When NiPdCoMn [Pmm2, #25] (biaxial ε∥ = -1%, (001) plane) is calculated with MACE-MPA-0 (machine-learned potential), the strain energy Es is 2.641 meV per atom and the average in-plane stress (tensile positive) is -3.283 GPa. When LiCoNbO4 [P4322] is calculated with DFT-LDA (remark: doubtful: it includes the strain energy of another functional's geometry), the formation enthalpy is -2.25 eV per atom. When Bi3AlIn2 [P3m1, #156] is calculated with GGA-PBE, the bulk modulus is 34 GPa. We ran HSE06@PBE on ordered Ga0.5Al0.5As [P3m1, #156] and found that its theoretical bandgap is 1.45 eV. When B20 RuGe [P213] is calculated with DFT-LDA, the volume per atom is 13.8 Å3/atom. We ran GGA-PBEsol on SnZrO4 [I-4m2, #119] and found that its volumetric mass density is 5.372 g/cm3, its average nearest-neighbor distance ⟨dNN⟩ is 2.058 Å and its lattice constant a is 3.962 Å. We ran DFT-LDA on ZnPtSb3 [I4mm, #107] and found that its mean density of states in a window of roughly ±0.2 eV centred on EF is 0.518 states/eV per atom. When SiO2 (silicon dioxide) [Pna21, #33] (uniaxially strained by +3.6% along [010]) is calculated with GGA-PBEsol, the average lateral strain is 0.258 %. When Co3Ni3Cd2N2 [Pmmm] is calculated with AM05, the magnetization M is 0.30 μ_B/atom. We ran GGA-PBE on Ga2B3P5 [Imm2, #44] (uniaxially strained by +1.2% along [001]) (remark: doubtful: the gap is so narrow that the bands may be inverted) and found that its electron effective mass is 0.33 m₀. When Na2LiSbO4 [P-6m2] is calculated with SevenNet-l3i5 (machine-learned potential), the volume per atom is 13.3 Å3/atom. When YMn2Ge2C [P4/mmm] (spins ferromagnetic) is calculated with GGA-PBE, the magnetization M is 0.22 μ_B/atom. When ordered In0.5Ga0.5Bi [P-4m2, #115] is calculated with PET-MAD-S 1.6 (machine-learned potential), the formation enthalpy is -0.05 eV per atom. We ran r²SCAN+rVV10 on PtCo2RuSi8 [Pmmm, #47] and found that its volume per atom is 13.8 Å3/atom. When rock-salt LiCl [Fm-3m] is calculated with PET-OMat-S (machine-learned potential), the volume per atom is 17.0 Å3/atom. Experimentally, it has a volume of 17.00 Å³/atom (diffraction). We ran MACE-MPA-0 (machine-learned potential) on AsSbSTe2 [Pm, #6] and found that its formation enthalpy is -0.09 eV per atom. When HfNbN2 [P-6m2] is calculated with GGA-PBE, the volume per atom is 11.2 Å3/atom. We ran GGA-PBE on Sn2K2CS [P3m1, #156] and found that its volume per atom is 25.7 Å3/atom. When NaCl-type scandium antimonide is calculated with DFT-LDA, the bulk modulus is 77 GPa. In experiments on ScSb (Fm-3m), the bulk modulus is 58 GPa (powder, synchrotron X-ray diffraction under pressure). We ran GGA-PBEsol on Co2Si (dicobalt silicide) [P63/mmc, #194] (at a pressure of 8 GPa) and found that its mean density of states in a window of roughly ±0.2 eV centred on EF is 0.842 states/eV per atom. We ran LAK on Ti5TaC4Si2 [P-3m1, #164] and found that its theoretical bandgap is 0.00 eV. We ran optB86b-vdW on InAlN2 [P3m1] and found that its volume per atom is 13.1 Å3/atom. When CsSbP2O8 [P-3, #147] (uniaxially strained by +0.8% along [0001]) is calculated with HSE06@PBE, the theoretical bandgap is 5.08 eV. We ran rev-vdW-DF2 on BiSbSe3 [R3m] and found that its isotropic shear modulus μ (Hill approximation) is 22.86 GPa, its E_VRH is 56.81 GPa, its elastic stiffness coefficient c11 is 84.99 GPa, its elastic stiffness coefficient c12 is 23.65 GPa, its elastic stiffness coefficient c13 is 23.10 GPa and its elastic stiffness coefficient c33 is 41.33 GPa. When CsRbPb2Cl6 [P4/mmm] is calculated with PBE+D3(BJ), the electron effective mass is 0.26 m₀. We ran GGA-PBE on Ge2Au2Te5 [P3m1, #156] (ordered P3m1 structure with 14% unlike-atom pairs) (remark: doubtful: it includes the strain energy of another functional's geometry) and found that its energy relative to the P-3m1 ordering with 29% unlike pairs is -13.52 meV per atom. We ran MACE-MPA-0 (machine-learned potential) on VNbSe4 [Cmmm, #65] (remark: not the ground state) and found that its lowest q = 0 optical phonon frequency ν_opt (minus sign if imaginary) is 22.21 cm⁻¹. We ran MACE-MPA-0 (machine-learned potential) on monoclinic GaAlO3 and found that its volume per atom is 10.4 Å3/atom. We ran GGA-PBEsol on GeSi7C8 [R3m] and found that its electron effective mass is 0.44 m₀. We ran r²SCAN on Ga3Ge2 [P4/mbm, #127] and found that its volume per atom is 19.3 Å3/atom. We ran GGA-PBE on ordered GeS0.75Se1.25 [C2, #5] (biaxial ε∥ = +1%, (001) plane) and found that its volume per atom is 28.6 Å3/atom. When B2 tin antimonide is calculated with GGA-PBE, the volume per atom is 27.2 Å3/atom. Measurements on SnSb (Fm-3m) find a volume of 28.79 Å³/atom (diffraction).